Computed values

CuCrSe2 (copper chromium diselenide) (R3m) / r2SCAN+rVV10 / cell volume per atom: 18.8 Å³ per atom [experiment: volume 18.89 Å³/atom (diffraction)]
Ru3As7P5 (P1) / PBEsol / cell volume per atom: 17.3 Å³ per atom
WPd2In (P4/mmm) / HSE06 / formation enthalpy: -0.16 eV/atom
ZrTi2TaGe2 (P4mm) / PET-OMat-S (machine-learned potential) / formation enthalpy: -0.59 eV/atom
Al2Se5 (I4/m), +0.5% biaxial strain in the (001) plane / HISS / computed bandgap: 2.63 eV
Ni2CuMg3 (P-3m1) / PBEsol (remark: without LO-TO splitting) / highest phonon wavenumber at q = 0 (without LO–TO splitting): 303 1/cm
Nb3Mo2Co (P4/mmm) / r2SCAN+rVV10 / DOS within ~0.4 eV of E_F: 0.847 states/eV per atom
BaBi2O4 (C2/m), +2.4% equibiaxial strain in (100), other strain components zero / LDA / E_strain: 6.466 meV per atom / average in-plane normal stress (+ tensile, − compressive): 2.251 GPa
Nb3Al3Si2C4 (P-3m1) / AM05 / computed bandgap: 0.00 eV
SnNiSb (F-43m) / PBEsol / DOS within ~0.2 eV of E_F: 0.625 states/eV per atom / average v_F: 6.632 10⁵ m/s / C11: 152.1 GPa / C12: 65.34 GPa / C44: -6.49 GPa / Drude ħω_p (rms average over x, y and z): 6.263 eV
B2AsSb (R3m) / r2SCANh / computed minimum direct band gap: 2.095 eV
SrCuFeB2 (I-4m2) / r2SCAN / mass per unit volume: 5.350 g cm⁻³ / ⟨d_NN⟩: 2.239 Å / a: 3.629 Å / c: 10.78 Å / mean bond length between the Cu site and its 4 nearest neighbours: 2.011 Å
CoNiAgIr (Pmm2) / PET-OMat-S (machine-learned potential) / cell volume per atom: 13.8 Å³ per atom
MgAg2SiS4 (I-42m) / PBEsol (remark: without LO-TO splitting) / highest phonon wavenumber at q = 0 (without LO–TO splitting): 496 1/cm
Pt6GaGe (I-42m) / MACE-MPA-0 (machine-learned potential) / cell volume per atom: 15.4 Å³ per atom
Al2In2P2AsSb (P1) / PET-OMat-S (machine-learned potential) / incompressibility: 58 GPa
CdZn5S4Te2 (Cm) / r2SCAN (remark: without LO-TO splitting) / highest phonon wavenumber at q = 0 (without LO–TO splitting): 314 1/cm
antiperovskite Mg3NAs (Pm-3m), at 5 GPa / MS-B86bl / computed minimum direct band gap: 1.790 eV
ferroelectric lithium tantalate / r2SCAN / lowest ω_opt(Γ) (< 0 if imaginary): 144.8 1/cm / mean clamped-ion dielectric constant: 4.628 / zero-frequency electronic refractive index (directional average): 2.151 / signed birefringence (n_ε − n_ω): 0.009 [experiment: electronic permittivity 4.73 (single crystal, at 500 nm, in the basal plane, square of index near 500 nm, not long-wavelength limit), refractive index 2.1834 (single crystal, at 600 nm), size of the birefringence 0.002 (stoichiometric, negative sign)]
scheelite strontium tungstate (I41/a) / r2SCAN / lowest ω_opt(Γ) (< 0 if imaginary): 74.90 1/cm / mean clamped-ion dielectric constant: 3.344 / zero-frequency electronic refractive index (directional average): 1.829 / signed birefringence (n_ε − n_ω): 0.009 [experiment: refractive index 1.8618 (at 589 nm, in the basal plane)]
CsBeAs (P63/mmc) / PBEsol / longitudinal wave velocity of the polycrystalline aggregate: 4.085 km/s / transverse wave speed c_T in a polycrystalline solid: 2.497 km/s / Θ_D (elastic): 278.9 K
Gd2La2ON3 (Pm) / r2SCAN / net spin moment: 1.76 Bohr magnetons per atom
NbRuRhPt (Pmmm) / HSE06 / computed bandgap: 0.00 eV
Zn2PtAg (P4/mmm) / HSE06 / DOS within ~0.2 eV of E_F: 0.174 states/eV per atom
BiTlF6 (R-3), +2.4% equibiaxial strain in (10-10), other strain components zero / r2SCAN / E_strain: 2.855 meV per atom / average in-plane normal stress (+ tensile, − compressive): 1.063 GPa
Hf2CuIn (P4/mmm) / HSE06 / C13: 108.9 GPa / C33: 131.6 GPa / C44: 52.87 GPa / isotropic Poisson ratio (VRH): 0.362 / longitudinal wave velocity of the polycrystalline aggregate: 3.740 km/s / transverse wave speed c_T in a polycrystalline solid: 1.738 km/s
Ge4AsP3 (I4mm), at 6 GPa / PBEsol / cell volume per atom: 16.9 Å³ per atom
Zn3SSe2 (Immm) / r2SCAN / mass per unit volume: 5.961 g cm⁻³ / ⟨d_NN⟩: 2.572 Å / a: 3.687 Å / lattice parameter b: 5.244 Å / c: 11.13 Å / mean bond length between the Zn site and its 6 nearest neighbours: 2.619 Å
NbRhAl2 (P4/mmm) / PET-OMAD-S (machine-learned potential) / formation enthalpy: -0.67 eV/atom
Pb3HgS3Te (Pmm2) / HLE17 / computed minimum direct band gap: 0.740 eV
TiNiCuAl (F-43m), external pressure of 8 GPa / EAM (force field) / lowest ω_opt(Γ) (< 0 if imaginary): 187.9 1/cm
YCoBN (P4/nmm) / MS1 / formation enthalpy: -1.09 eV/atom